## monoclinic MnGeTe$_{4}$ (space group #12)
r²SCAN+rVV10 results
volume: 27 Å³/atom

## tetragonal GaPd$_{4}$Pt$_{4}$ (space group #139)
DFT-PBEsol results
volume: 15 Å³/atom

## tetragonal MgPbPF (space group #129)
DFT (LDA) results
volume: 19 Å³/atom

## monoclinic Cd$_{2}$Pb$_{4}$Se$_{3}$Te$_{3}$ (space group #8)
DFT-r2SCAN results
volume: 30 Å³/atom

## Ga2AlN3 (space group P3m1)
DFT-r2SCAN results
volume: 11 Å³/atom

## tetragonal CuCo$_{2}$Ti$_{3}$ (space group #123)
DFT-PBEsol results
volume: 13 Å³/atom

## cubic BiRuBa$_{2}$O$_{6}$ (space group #225)
DFT-HSE06 results
remark: not the ground state
volume: 15 Å³/atom
measured: BiRuBa2O6 (Cmcm): volume 15.85 Å³/atom (293 K, diffraction)

## trigonal Al$_{3}$B$_{5}$P$_{5}$As$_{3}$ (space group #156)
mBEEF results
volume: 15 Å³/atom

## HfTiVTa2C5 (space group Pm, monoclinic), under biaxial strain of +2.4% in the (001) plane
DFT-r2SCAN results
volume: 11 Å³/atom

## WRhNi2 (space group I4/mmm)
DFT-r2SCAN results
volume: 12 Å³/atom

## tetragonal MoZr$_{4}$N$_{4}$ (space group #87), +0.75% equibiaxial strain in (001)
DFT-PBEsol results
volume: 13 Å³/atom

## orthorhombic GaB$_{3}$N$_{2}$As$_{2}$ (space group #25)
r²SCAN+D3(BJ) results
volume: 14 Å³/atom

## rhombohedral Al$_{4}$NAs$_{2}$Sb (space group #160)
MACE-MPA-0 (machine-learned potential) results
volume: 21 Å³/atom

## orthorhombic Ga$_{2}$Os (space group #70)
DFT-PBEsol results
volume: 14 Å³/atom

## BaAg2SiS3Se (space group P21)
DFT-HSE06 results
volume: 24 Å³/atom

## triclinic C$_{10}$H$_{4}$N$_{2}$S$_{2}$ (space group #2), -0.5% equibiaxial strain in (010)
rVV10 results
volume: 12 Å³/atom
measured: unstrained C10H4N2S2 (P-1): volume 12.78 Å³/atom (173 K, diffraction)